Compound	Space group	Case	Functional	Remark	Result	experiment
SSb₄Te₅	Pm	-	PBEsol+D3	-	volume 30 Å³/atom	-
YGa2N3	P3m1	-	r2SCAN	-	volume 14 Å³/atom	-
C₂CrTa	P4/mmm	-	MACE-MPA-0 (machine-learned potential)	-	E_f -0.2 eV per atom	-
Zr2TiSnTe8	P2/m	-	r2SCAN	-	theoretical band gap 0.0 eV	-
Cs2YAsSe	P-6m2	+1.6% uniaxial strain along [11-20]	PET-OMat-S (machine-learned potential)	doubtful: it relaxed to a cell whose proportions differ from the given one's by over 8%; without LO-TO splitting	maximum zone-center phonon frequency (no LO-TO splitting) 221 1/cm	-
CN₂NbTa₂	P6̄m2	-	PET-OMAD-S (machine-learned potential)	without LO-TO splitting	maximum zone-center phonon frequency (no LO-TO splitting) 654 1/cm	-
Cd₂MgSeTe₂	Cm	-1.5% uniaxial strain along [010]	PBEsol	doubtful	mean electronic dielectric constant ε_∞ 7.302; zero-frequency electronic refractive index (directional average) 2.702	-
Co₂Fe₄NiPt	Amm2	-	PET-OMat-S (machine-learned potential)	-	VRH shear modulus G 48.14 GPa; modulus of elasticity (Hill average) 132.6 GPa; ν_VRH 0.378; longitudinal wave velocity of the polycrystalline aggregate 4.898 km/s; S-wave velocity of the polycrystalline material 2.170 km/s; elastic Debye temperature θ_D 317.8 K	-
F₆GeK₂	P3̄m1	-0.75% uniaxial strain along [0001]	PBEsol	-	lattice constant a 5.636 Å; cell parameter along the c axis 4.610 Å; ρ_calc 3.467 g/cc; mean nearest-neighbour distance 2.045 Å; shortest Ge nearest-neighbour distance 1.820 Å; maximum first-shell bond length around germanium 1.820 Å	unstrained F6GeK2 (P-3m1): a = 5.62, c = 4.65 Å (Debye-Scherrer X-ray powder diffraction), density 3.32 g/cm³
FeV	Pm3̄m	-	SCAN	doubtful	volume 13 Å³/atom	volume 12.32 Å³/atom (diffraction)
AlIn₆Sb₇	I4̄m2	-	PET-OMAD-S (machine-learned potential)	-	wavenumber of the lowest-lying optical phonon at the Brillouin zone centre (negative if imaginary) 29.48 1/cm	-
AsIPbSr	Pmm2	at 1.5 GPa	r2SCAN	-	theoretical lowest direct band-gap energy E_dir 1.306 eV	-
FeLiS₂	C2/m	-	PBE	-	maximum atom-resolved spin moment 0.962 μB	-
Rh	Fm-3m	-	optB88-vdW	-	DOS within ~0.2 eV of E_F 1.393 states/eV per atom; average Fermi velocity 5.815 10⁵ m/s; VRH shear modulus G 145.8 GPa; modulus of elasticity (Hill average) 366.7 GPa; elastic stiffness constant C11 398.4 GPa; elastic stiffness constant C12 178.0 GPa	shear modulus 150 GPa (fcc), Young's modulus 379 GPa (293 K, low reliability), C11 413 GPa (single crystal), C12 194 GPa (single crystal)
F₆RuTl₃	Fm3̄m	-	SevenNet-l3i5 (machine-learned potential)	-	E_f -1.7 eV per atom	-
O₂RbSc	P6₃/mmc	-	LDA	-	directional harmonic mean hole mass ⟨1/m_h*⟩⁻¹ 1.286 m₀	-